DFT results

At the DD-RSH-CAM level, rhombohedral In3ScSi4O14 (R-3m) shows a calculated band gap of 5.50 eV. According to DFT (r2SCAN), trigonal Ir2SrO6 (P-31m) has a calculated band gap of 0.00 eV. At the DFT (PBEsol) level, GdHg (Pm-3m) shows a calculated band gap of 0.00 eV. At the HSE06+D3(BJ) level, BaSb2O4 (C2/m) shows a calculated band gap of 4.07 eV. At the HSE06+D3(BJ) level, monoclinic Sn2V2S5Se3 (Cm) shows a calculated band gap of 0.00 eV. According to DFT (LDA), MnNiCd6 (P4/mmm) has a calculated band gap of 0.00 eV. According to HISS, a film with its surfaces parallel to the (100) planes of Au3SbBi2 (about 14 Å thick ({11-20} on the underlying hexagonal axes), with Pb for the outermost Bi) has a calculated band gap of 0.00 eV. According to DFT (LDA), the (010) orthorhombic Al2GaIn2As5 surface (Imm2) (4.1 Å film) has a calculated band gap of 1.53 eV. According to HSE12s, the (110) orthorhombic HgCd3Se4 surface (Pmc2_1) (11.3 Å film) has a calculated band gap of 1.99 eV. At the hybrid DFT (HSE06) level, the (110) surface of Co2Pd2Ni (I4mm) (3.7 Å film) shows a calculated band gap of 0.00 eV. When BiPbO2Cl (Cmcm) is measured, the optical gap is 2.45 eV (at an unstated temperature, by diffuse reflectance, on a powder). According to DFT (PBEsol), perite BiPbO2Cl has a calculated band gap of 1.95 eV. Measurements on Fe2O3 (hematite, R-3c) find a band gap of 2.1 eV (n-type). According to DFT (PBEsol), the (100) Rh2O3(II)-type Fe2O3 surface (6.9 Å film) has a calculated band gap of 0.00 eV. At the hybrid DFT (HSE06) level, the (100) surface of CaNiSi3 (I4mm) (8.1 Å film) shows a calculated band gap of 0.00 eV. According to hybrid DFT (HSE06), the (10-10) hexagonal Ga3Zn6Sr2 surface (P-62m) (20.0 Å film) has a calculated band gap of 0.00 eV. According to HSE06+D3, rhombohedral AgNaTeI6 (R3) has a calculated band gap of 2.50 eV. When CrBaO4 (Pnma) is measured, the band gap is 2.63 eV. At the LDA+U level, orthorhombic CrBaO4 (Cmcm) shows a calculated band gap of 2.81 eV.